crystal  symmetry  case  theory  remark  result  expt.
MgCd4SSe4  Imm2  -  PBEsol  -  a-axis length 4.257 Å; b lattice parameter 4.260 Å; unit cell dimension c 29.81 Å; ρ_calc 5.048 g cm⁻³; mean nearest-neighbor separation 2.584 Å; minimum interatomic distance 2.471 Å  -
hcp cadmium  -  (0001)-oriented surface, 15.9 Å slab  PBEsol+D3(BJ)  -  work function Φ 3.94 eV  Cd (P63/mmc): work function 4.04 eV (approximate, photoelectric threshold)
Bi3SbSe2Te4  Cm  (010) surface, 8.6 Å film  PBEsol  -  mean nearest-neighbor separation 2.776 Å; film thickness (nucleus to nucleus) 6.857 Å; minimum interatomic distance 2.606 Å  -
Hf3P2  Pnma  neutral Hf vacancy defect (site 1 of 3), 40 atoms per supercell  PBEsol  -  average DOS within approximately ±0.4 eV of the Fermi level 0.472 states/eV per atom  -
ordered Ge0.5Si4.5C2  Cm  neutral C vacancy defect (site 1 of 4), 42-atom supercell, referenced to the pure elements  MACE-MPA-0 (machine-learned potential)  doubtful: it relaxed to a cell whose proportions differ from the given one's by over 8%  ΔEf 1.09 eV  -
hexagonal cadmium telluride  P63mc  (11-20)-oriented surface, 6.9 Å slab  PBEsol+D3  -  EA 3.28 eV  CdTe (zinc blende, F-43m): electron affinity 4.28 eV (300 K)
cobalt distannide (CoSn2)  -  slab model of the (101) surface, thickness ≈ 8 Å, Bi substituted for the outermost Sn  PBE  -  work function Φ 4.03 eV  -
Ga5P4As  Cm  Sn substituting for Ga (site 2 of 5), 1 in 15  rSCAN  -  computed largest eigenvalue gap in the neighborhood of the Fermi level 1.679 eV; computed E_gap (HOMO-LUMO) 0.000 eV  undoped Ga5P4As (alloy, F-43m): band gap 2.2 eV (300 K)
A15 trimolybdenum silicide  Pm-3n  neutral H in an interstitial position, in the silicon-rich limit, using a cell of 32 atoms  PET-OMat-S (machine-learned potential)  -  ΔEf 0.97 eV  -
CsRbSnI4Br2  I-4m2  -  PET-OMAD-S (machine-learned potential)  -  highest Γ-point phonon frequency of the simulation cell 195.9 cm^-1  -
C2NbW  P4/mmm  -  optB86b-vdW  -  average DOS within approximately ±0.2 eV of the Fermi level 0.404 states/eV per atom; mean carrier speed at the Fermi energy 8.024 10⁵ m/s  -
1T-CrTe2  P-3m1  -  r2SCAN+rVV10  doubtful: it includes the strain energy of another functional's geometry  E_form -0.36 eV atom⁻¹  -
Al5As6Ga  Cm  neutral As vacancy defect (site 4 of 6), 36-atom supercell, referenced to the pure elements  PBEsol  doubtful: it includes the strain energy of another functional's geometry  ΔEf 3.38 eV  -
B1 niobium carbide  -  (001)-oriented surface, 17.7 Å slab  PET-MAD-S 1.6 (machine-learned potential)  -  surface energy per unit area 1.41 J m-2  NbC (Fm-3m): mean surface energy 2.35 J/m²
GeLi4O10SiTi2  P-4m2  -  PBEsol  doubtful: the cell and its end members may not have kept one structure  ΔH_mix relative to Li2TiGeO5 (P4/nmm) and Li2TiSiO5 (P4/nmm) 1.750 meV/atom  -
boron nitride (BN)  Fmm2  free-standing 2D crystal, N = 2 layers  LDA  -  EA 2.06 eV  BN (cubic, F-43m): electron affinity -0.3 eV